compound	space group	experiment	theory	remark	result
RbCrF5	P4/m	-	r2SCAN+U	-	maximum atomic magnetic moment μ_max 1.61 Bohr magnetons; saturation magnetic polarisation J_s 0.00 T; energetic preference for ferromagnetism over the lowest-lying alternative ordering -10 meV per magnetic atom
As3 Mn2 Sb1 Sr2	No. 31	-	r2SCAN+rVV10	-	maximum atomic magnetic moment μ_max 3.93 Bohr magnetons; saturation magnetic polarisation J_s 0.00 T; abs(P(E_F)) 0.0 %; energetic preference for ferromagnetism over the lowest-lying alternative ordering -446 meV per magnetic atom
double perovskite Sr2CoReO6	-	-	r²SCAN	-	maximum atomic magnetic moment μ_max 2.42 Bohr magnetons; saturation magnetic polarisation J_s 0.00 T; energetic preference for ferromagnetism over the lowest-lying alternative ordering -15 meV per magnetic atom
Cl4 Co1 Fe1	No. 74	-	r2SCAN+U	-	maximum atomic magnetic moment μ_max 3.62 Bohr magnetons; saturation magnetic polarisation J_s 0.62 T; energetic preference for ferromagnetism over the lowest-lying alternative ordering 1 meV per magnetic atom
KMnF4	R-3	KMnF4 (P21/c): ordered moment 2.83 μB (for Mn, 1.5 K, neutron powder diffraction)	r2SCAN+U	-	maximum atomic magnetic moment μ_max 3.24 Bohr magnetons; saturation magnetic polarisation J_s 0.51 T; energetic preference for ferromagnetism over the lowest-lying alternative ordering 21 meV per magnetic atom
PaSbTe	I4/mmm	-	r2SCAN+rVV10	-	maximum atomic magnetic moment μ_max 1.14 Bohr magnetons; saturation magnetic polarisation J_s 0.00 T; abs(P(E_F)) 0.0 %; energetic preference for ferromagnetism over the lowest-lying alternative ordering -22 meV per magnetic atom
PbMnCl6	R-3m	-	r2SCAN+rVV10	-	maximum atomic magnetic moment μ_max 2.87 Bohr magnetons; saturation magnetic polarisation J_s 0.00 T; energetic preference for ferromagnetism over the lowest-lying alternative ordering -11 meV per magnetic atom
manganese iodide (MnI2)	No. 58	MnI2 (CdI2 type, P-3m1): ordered moment 4.6 μB (for Mn, helimagnetic phase)	HSE06	-	maximum atomic magnetic moment μ_max 4.60 Bohr magnetons; saturation magnetic polarisation J_s 0.00 T; energetic preference for ferromagnetism over the lowest-lying alternative ordering -26 meV per magnetic atom
AgFe(CO3)2	R-3	-	r2SCANh	-	maximum atomic magnetic moment μ_max 4.04 Bohr magnetons; saturation magnetic polarisation J_s 0.00 T; energetic preference for ferromagnetism over the lowest-lying alternative ordering -17 meV per magnetic atom
Cr9 Pd1 Rb2 S16	No. 2	-	r²SCAN	-	maximum atomic magnetic moment μ_max 2.77 Bohr magnetons; saturation magnetic polarisation J_s 0.00 T; energetic preference for ferromagnetism over the lowest-lying alternative ordering -20 meV per magnetic atom
ferrous titanate (FeTiO3)	No. 1	FeTiO3 (R-3): ordered moment 4 μB (for Fe, approximate, neutron diffraction)	r2SCAN+U	the magnetic order is undecided	maximum atomic magnetic moment μ_max 3.38 Bohr magnetons; saturation magnetic polarisation J_s 0.44 T; energetic preference for ferromagnetism over the lowest-lying alternative ordering -22.3 meV per magnetic atom
CaFeO2Cl	C2/m	-	r2SCAN+U	-	maximum atomic magnetic moment μ_max 3.81 Bohr magnetons; saturation magnetic polarisation J_s 0.00 T; energetic preference for ferromagnetism over the lowest-lying alternative ordering -109 meV per magnetic atom
Li2BaMnV2O8	P-3	-	r2SCAN+U	the magnetic order is undecided	maximum atomic magnetic moment μ_max 4.22 Bohr magnetons; saturation magnetic polarisation J_s 0.00 T; energetic preference for ferromagnetism over the lowest-lying alternative ordering 0.0 meV per magnetic atom
CoTcI6	R3	-	r2SCAN+U+rVV10	the magnetic order is undecided	maximum atomic magnetic moment μ_max 2.60 Bohr magnetons; saturation magnetic polarisation J_s 0.00 T
Br5 I2 Rb1 W2	No. 43	-	r2SCAN+U	-	maximum atomic magnetic moment μ_max 1.96 Bohr magnetons; saturation magnetic polarisation J_s 0.00 T; energetic preference for ferromagnetism over the lowest-lying alternative ordering -52 meV per magnetic atom
As1 Cs1 Mn4 Se3	No. 38	-	HSE06	-	maximum atomic magnetic moment μ_max 4.29 Bohr magnetons; saturation magnetic polarisation J_s 0.00 T; energetic preference for ferromagnetism over the lowest-lying alternative ordering -279 meV per magnetic atom
CoAlF5	Immm	-	r2SCAN+U	-	maximum atomic magnetic moment μ_max 2.61 Bohr magnetons; saturation magnetic polarisation J_s 0.00 T; energetic preference for ferromagnetism over the lowest-lying alternative ordering -2 meV per magnetic atom
K1 O10 V4	No. 12	-	r2SCAN+U	the magnetic order is undecided	maximum atomic magnetic moment μ_max 0.29 Bohr magnetons; saturation magnetic polarisation J_s 0.06 T; abs(P(E_F)) 100 %; energetic preference for ferromagnetism over the lowest-lying alternative ordering 0.0 meV per magnetic atom
Fe2 O5 Tl2	No. 123	-	r2SCAN+U	-	maximum atomic magnetic moment μ_max 3.76 Bohr magnetons; saturation magnetic polarisation J_s 0.00 T; energetic preference for ferromagnetism over the lowest-lying alternative ordering -278 meV per magnetic atom
Mn2 O6 Re1 Tc1	No. 146	-	r²SCAN	-	maximum atomic magnetic moment μ_max 4.02 Bohr magnetons; saturation magnetic polarisation J_s 0.00 T; energetic preference for ferromagnetism over the lowest-lying alternative ordering -33 meV per magnetic atom
Co2 Th1	No. 191	-	r²SCAN	-	maximum atomic magnetic moment μ_max 1.66 Bohr magnetons; saturation magnetic polarisation J_s 0.00 T; abs(P(E_F)) 0.0 %; energetic preference for ferromagnetism over the lowest-lying alternative ordering -31 meV per magnetic atom
Ce1 In3 Mg2 Zn1	No. 42	-	PBE	-	maximum atomic magnetic moment μ_max 0.99 Bohr magnetons; saturation magnetic polarisation J_s 0.00 T; abs(P(E_F)) 0.0 %; energetic preference for ferromagnetism over the lowest-lying alternative ordering -3 meV per magnetic atom
FeAl2CrO6	R3	-	r²SCAN	-	maximum atomic magnetic moment μ_max 3.83 Bohr magnetons; saturation magnetic polarisation J_s 0.25 T; energetic preference for ferromagnetism over the lowest-lying alternative ordering -120 meV per magnetic atom
Ni1 O6 Pb1 Se2	No. 36	-	PBE	-	maximum atomic magnetic moment μ_max 1.55 Bohr magnetons; saturation magnetic polarisation J_s 0.00 T; energetic preference for ferromagnetism over the lowest-lying alternative ordering -9 meV per magnetic atom